{"compound": "tetragonal ordered Sr₂Zn₀.₅Cd₀.₅Sn₂OS₆", "space_group": "P-4", "method": "HSE06", "elastic constant C33 [GPa]": 75.54, "elastic constant C44 [GPa]": 15.81, "Voigt-Reuss-Hill Poisson ratio ν_VRH": 0.296, "polycrystalline P-wave velocity [km/s]": 4.169, "shear sound speed (polycrystalline) [km/s]": 2.243, "Debye temperature derived from elastic moduli [K]": 252.7}
{"compound": "rhombohedral BaSc₂FeO₆", "space_group": "R-3", "system": "under +2.25% shear between [0001] and [1-100]", "method": "CHGNet 0.3.0 (machine-learned potential)", "total energy per atom referenced to zero strain [meV atom⁻¹]": 0.497, "σ_shear [GPa]": 0.400}
{"compound": "monoclinic CdBe₂S₃", "space_group": "Cc", "method": "r²SCAN", "median optical transition energy E_med [eV]": 7.256}
{"compound": "monoclinic PbGe₃O₈", "space_group": "C2/m", "method": "MACE-MPA-0 (machine-learned potential)", "formation energy from the elements [eV per atom]": -1.51}
{"compound": "hexagonal Hf₂Ti₂Al₃", "space_group": "P6/mmm", "system": "ε_[1-100] = +3%, uniaxial", "method": "HSE06", "computed E_g [eV]": 0.00}
{"compound": "tetragonal Zn₂SiO₄", "space_group": "I-42d", "method": "rigid-ion Morse (force field)", "average volume per atom [A^3/atom]": 11.3, "experiment": "Zn2SiO4 (R-3): volume = 12.42 Å³/atom (diffraction)"}
{"compound": "tetragonal RuCu₂O₅", "space_group": "I4mm", "system": "ε_biax = -2.4% in the (001) plane", "method": "rev-vdW-DF2", "average DOS within approximately ±0.2 eV of the Fermi level [states/eV per atom]": 0.219, "total energy per atom referenced to zero strain [meV atom⁻¹]": 13.39, "average in-plane stress (tensile positive) [GPa]": -5.408}
{"compound": "monoclinic Ni₃AlAg₂Cu₉", "space_group": "Cm", "method": "r²SCAN", "computed E_g [eV]": 0.00}
{"compound": "tetragonal Ga₃BiTe₂", "space_group": "I4/mmm", "method": "MACE-MPA-0 (machine-learned potential)", "elastic constant C44 [GPa]": 11.65, "Voigt-Reuss-Hill Poisson ratio ν_VRH": 0.311, "polycrystalline P-wave velocity [km/s]": 3.076, "shear sound speed (polycrystalline) [km/s]": 1.611, "Debye temperature derived from elastic moduli [K]": 180.1}
{"compound": "orthorhombic Zr₂IrAu", "space_group": "Pmc2₁", "system": "in the Zr₂NiAu lattice", "method": "HSE06", "average DOS within approximately ±0.2 eV of the Fermi level [states/eV per atom]": 0.446}
{"compound": "Ga5Al3N5As3", "space_group": "Pm", "method": "PET-OMat-S (machine-learned potential)", "bulk modulus K [GPa]": 81}
{"compound": "trigonal LiHf₂Cl₆", "space_group": "P-31m", "method": "r²SCAN", "a-axis length [Å]": 5.994, "unit-cell parameter c [Å]": 6.246, "ρ_calc [g/cm3]": 4.926, "avg. NN distance r_NN [Å]": 2.523, "minimum first-shell coordination distance d_min of Li [Å]": 2.518, "d_max from Li to its first coordination shell [Å]": 2.518}
{"compound": "monoclinic In₂AlPAs₂", "space_group": "Pm", "system": "uniaxial [001] strain of +2%, laterally clamped", "method": "PBEsol", "remark": "doubtful: the gap is so narrow that the bands may be inverted", "effective mass of electrons [m0]": 0.03}
{"compound": "Nb5In3", "space_group": "Cmmm", "method": "HSE06", "computed E_g [eV]": 0.00}
{"compound": "infinite-layer SrCuO2", "space_group": "P4/mmm", "system": "at 4 GPa", "method": "HSE06", "computed E_g [eV]": 0.00, "experiment": "SrCuO2 (phase not stated) at ambient pressure: optical gap = 1.8 eV (charge-transfer gap)"}
{"compound": "tetragonal Hf₂MnPt₉", "space_group": "P4/mmm", "system": "ferromagnetic (100) planes stacked antiferromagnetically", "method": "r²SCAN", "remark": "doubtful: it includes the strain energy of another functional's geometry", "energy relative to the FM-initialized state [meV per Mn atom]": 26.22}
{"compound": "monoclinic CaV₂O₆", "space_group": "C2/m", "method": "r²SCAN", "minimum first-shell coordination distance d_min of Ca [Å]": 2.329, "d_max from Ca to its first coordination shell [Å]": 2.357}
{"compound": "tetragonal NiIn₅", "space_group": "I4/mcm", "system": "(001) biaxial strain, ε_∥ = +1.5%, ε_⊥ = 0", "method": "N12", "computed E_g [eV]": 0.00}
{"compound": "monoclinic C₁₄H₂₄N₂NiO₁₅P₄", "space_group": "C2/c", "system": "pressure: 4 GPa", "method": "LDA", "largest on-site spin moment [Bohr magnetons]": 1.514}
{"compound": "trigonal Al₂P₂SnO₈", "space_group": "P-3", "method": "r²SCAN+rVV10", "ρ_calc [g/cm3]": 2.784, "avg. NN distance r_NN [Å]": 1.589, "a-axis length [Å]": 4.805, "unit-cell parameter c [Å]": 10.82, "⟨d_NN⟩ (Al site, 10-fold coordination) [Å]": 3.323}
{"compound": "rhombohedral ordered HfSi₁.₅Ge₁.₅C", "space_group": "R3m", "method": "MS2", "remark": "doubtful: it includes the strain energy of another functional's geometry", "formation energy from the elements [eV per atom]": 0.27}
{"compound": "rhombohedral ordered Hg₀.₄Cd₀.₆S₀.₈Te₀.₂", "space_group": "R3m", "system": "ε_biax = +0.75% in the (10-10) plane", "method": "SevenNet-0 (machine-learned potential)", "average volume per atom [A^3/atom]": 28.5}
{"compound": "trigonal Sn₃Ge₂Si₇", "space_group": "P3m1", "system": "ε_biax = -2% in the (11-20) plane", "method": "PBEsol", "average volume per atom [A^3/atom]": 23.2}
{"compound": "orthorhombic ordered Rb₀.₈Li₀.₂I", "space_group": "Immm", "method": "PBEsol", "ρ_calc [g/cm3]": 3.726, "avg. NN distance r_NN [Å]": 3.429, "a-axis length [Å]": 4.831, "b [Å]": 7.148, "unit-cell parameter c [Å]": 25.38, "⟨d_NN⟩ (Li site, 6-fold coordination) [Å]": 3.287}
{"compound": "CuAl2PSe2", "space_group": "I-4m2", "method": "MS-B86bl", "average volume per atom [A^3/atom]": 21.5}
{"compound": "CH3GeNO", "space_group": "Pnma", "system": "at 6 GPa", "method": "HSE06+D3", "computed E_g [eV]": 6.38}
{"compound": "rhombohedral Mn₅Ge", "space_group": "R32", "method": "WC", "remark": "not the ground state", "computed E_g [eV]": 0.00}
{"compound": "monoclinic Ni₄AuSn", "space_group": "C2/m", "method": "SevenNet-0 (machine-learned potential)", "Voigt–Reuss–Hill shear modulus [GPa]": 32.17, "modulus of elasticity (Hill average) [GPa]": 90.33, "Voigt-Reuss-Hill Poisson ratio ν_VRH": 0.404, "polycrystalline P-wave velocity [km/s]": 4.227, "shear sound speed (polycrystalline) [km/s]": 1.698, "Debye temperature derived from elastic moduli [K]": 239.6}
{"compound": "CoNi2Ga3", "space_group": "P4/mmm", "method": "r²SCAN", "computed E_g [eV]": 0.00}
{"compound": "orthorhombic BeCdZnSe₃", "space_group": "Imm2", "method": "PBEsol", "bulk modulus K [GPa]": 64}
{"compound": "cubic CuFe₂Si", "space_group": "Fm-3m", "method": "BEEF-vdW", "remark": "without LO-TO splitting", "maximum zone-center phonon frequency (no LO-TO splitting) [cm-1]": 316}
{"compound": "cubic MnAl", "space_group": "Pm-3m", "system": "ε_biax = +2.4% in the (001) plane", "method": "HSE06", "remark": "doubtful", "total energy per atom referenced to zero strain [meV atom⁻¹]": 3.340, "average in-plane stress (tensile positive) [GPa]": 1.717}